{"formula": "ordered Mg0.5Zn0.5O", "sg": "P3m1, no. 156", "xc": "MS2", "calculated largest gap near EF [eV]": 1.821, "calculated energy separation between the highest filled and lowest empty states [eV]": 1.821, "expt.": "Mg0.5Zn0.5O (alloy): band gap 4.5 eV (film)"}
{"formula": "AlGaCu2O4", "sg": "P-3m1, no. 164", "case": "neutral vacant Ga site (Va_Ga), 32-atom cell", "xc": "DFT-PBEsol", "remark": "doubtful", "calculated largest gap near EF [eV]": 1.501, "expt.": "undoped CuAl0.5Ga0.5O2 (alloy, R-3m): band gap 2.84 eV (optical absorption)"}
{"formula": "Cr2O3 (chromic oxide)", "sg": "R-3c, no. 167", "xc": "hybrid DFT (HSE06)", "calculated largest gap near EF [eV]": 4.497, "calculated energy separation between the highest filled and lowest empty states [eV]": 4.497, "highest spin magnetic moment among all atomic sites [μ_B]": 2.371, "expt.": "band gap 3.3 eV (mostly optical), ordered moment 2.76 μB (for Cr, extrapolated to 0 K)"}
{"formula": "Cd5S4Se", "sg": "Cm", "case": "Mn substituting for Cd (site 3 of 5), 1 in 15", "xc": "DFT (r2SCAN)", "calculated largest gap near EF [eV]": 1.159, "calculated energy separation between the highest filled and lowest empty states [eV]": 1.159}
{"formula": "Sn2ZnMgO6", "sg": "R3, no. 146", "case": "Bi at the Sn position (Bi_Sn) (site 2 of 2), 1 in 8", "xc": "hybrid DFT (HSE06)", "remark": "doubtful", "calculated largest gap near EF [eV]": 1.341}
{"formula": "ordered Ge0.4Si0.6", "sg": "P-1, no. 2", "xc": "GFN1-xTB (tight binding)", "calculated largest gap near EF [eV]": 0.357, "calculated energy separation between the highest filled and lowest empty states [eV]": 0.357}
{"formula": "SrC2N2S2", "sg": "C2/c, no. 15", "case": "Y at the Sr position (Y_Sr), 1 in 4", "xc": "DFT-PBEsol", "calculated largest gap near EF [eV]": 2.961, "calculated energy separation between the highest filled and lowest empty states [eV]": 0.000}
{"formula": "ZrSiC2", "sg": "P3m1, no. 156", "case": "neutral vacant C site (Va_C) (site 3 of 6), 36-atom cell", "xc": "r2SCAN+rVV10", "remark": "doubtful: the moment doesn't fit the electron count, so bands are partly filled on this k-mesh", "calculated largest gap near EF [eV]": 0.292, "calculated energy separation between the highest filled and lowest empty states [eV]": 0.000}
{"formula": "AlGaMgO4", "sg": "Imma, no. 74", "case": "Bi at the Mg position (Bi_Mg), 1 in 4", "xc": "revTPSS", "calculated largest gap near EF [eV]": 2.117, "calculated energy separation between the highest filled and lowest empty states [eV]": 0.000}
{"formula": "Mg3CdZn2O6", "sg": "P3m1", "xc": "HSEsol", "calculated largest gap near EF [eV]": 3.141, "calculated energy separation between the highest filled and lowest empty states [eV]": 3.141}
{"formula": "B3 aluminum arsenide", "case": "neutral Al on the As site (Al_As), 32-atom cell", "xc": "HSEsol", "calculated largest gap near EF [eV]": 0.709, "calculated energy separation between the highest filled and lowest empty states [eV]": 0.000, "highest spin magnetic moment among all atomic sites [μ_B]": 0.169, "expt.": "undoped AlAs (F-43m): band gap 2.16 eV (298 K)"}
{"formula": "GaAlIn2O6", "sg": "R3, no. 146", "case": "Pb at the Al position (Pb_Al), 1 in 4", "xc": "DFT-PBE", "calculated largest gap near EF [eV]": 0.900, "calculated energy separation between the highest filled and lowest empty states [eV]": 0.000}
{"formula": "Mo3WS2Se6", "sg": "Cm, no. 8", "case": "Cr at the Mo position (Cr_Mo) (site 1 of 3), 1 in 6", "xc": "DFT-PBE", "remark": "doubtful", "calculated largest gap near EF [eV]": 0.656, "calculated energy separation between the highest filled and lowest empty states [eV]": 0.656}
{"formula": "ordered Ga0.5Al0.5As", "sg": "Cm, no. 8", "case": "under -0.8% of biaxial strain in the (100) plane ({0001} on the underlying hexagonal axes)", "xc": "DFT (LDA)", "calculated largest gap near EF [eV]": 0.805, "calculated energy separation between the highest filled and lowest empty states [eV]": 0.805}
{"formula": "AlScY2O6", "sg": "R3, no. 146", "xc": "hybrid DFT (HSE06)", "calculated largest gap near EF [eV]": 6.408, "calculated energy separation between the highest filled and lowest empty states [eV]": 6.408}
{"formula": "Cd6S5Se", "sg": "Cm", "xc": "HSE06@PBE", "calculated largest gap near EF [eV]": 1.926, "calculated energy separation between the highest filled and lowest empty states [eV]": 1.926}